First-principles data

We ran GGA-PBE on Sc6Y2CN (space group Fm-3m) and found that its K_0 is 75 GPa.
When Sc3InN4 (space group Pm-3m) is calculated with MACE-MPA-0 (machine-learned potential), the K_0 is 190 GPa.
When ZrNb2CN2 (space group P3m1) is calculated with PET-OMAD-S (machine-learned potential), the K_0 is 265 GPa.
We ran GGA-PBE on rhombohedral KNbO3 (space group R3m) and found that its K_0 is 99 GPa. Measurements on KNbO3 (perovskite, Amm2) find a bulk modulus of 138 GPa.
When Ir2NiCuAl4 (space group Cmmm) is calculated with PET-OMat-S (machine-learned potential), the K_0 is 173 GPa.
We ran SevenNet-l3i5 (machine-learned potential) on ScInN2 (space group P4/mmm) and found that its K_0 is 177 GPa.
We ran SevenNet-0 (machine-learned potential) on B20 CoSi and found that its K_0 is 209 GPa. When it is measured, the bulk modulus is 207 GPa.
We ran GGA-PBEsol on NaCl-type AgI and found that its K_0 is 47 GPa. Measurements on AgI (Fm-3m) find a bulk modulus of 26 GPa (B1, 298 K, high-pressure phase, extrapolated to zero pressure, Birch-Murnaghan fit with K0' assumed 5.4, high-pressure X-ray diffraction).
We ran GGA-PBEsol on BaSr2O3 (space group P-3m1) and found that its K_0 is 87 GPa.
When B1 TaC is calculated with r2SCAN+D3(BJ)-ATM, the K_0 is 346 GPa. Experimentally, it has a bulk modulus of 344 GPa (room-temperature experiment of Brown et al. 1966).
We ran vdW-DF2 on RbKCd2F6 (space group Fm-3m) and found that its K_0 is 58 GPa.
When ScGa2AlS6 (space group R3) is calculated with MACE-MPA-0 (machine-learned potential), the K_0 is 67 GPa.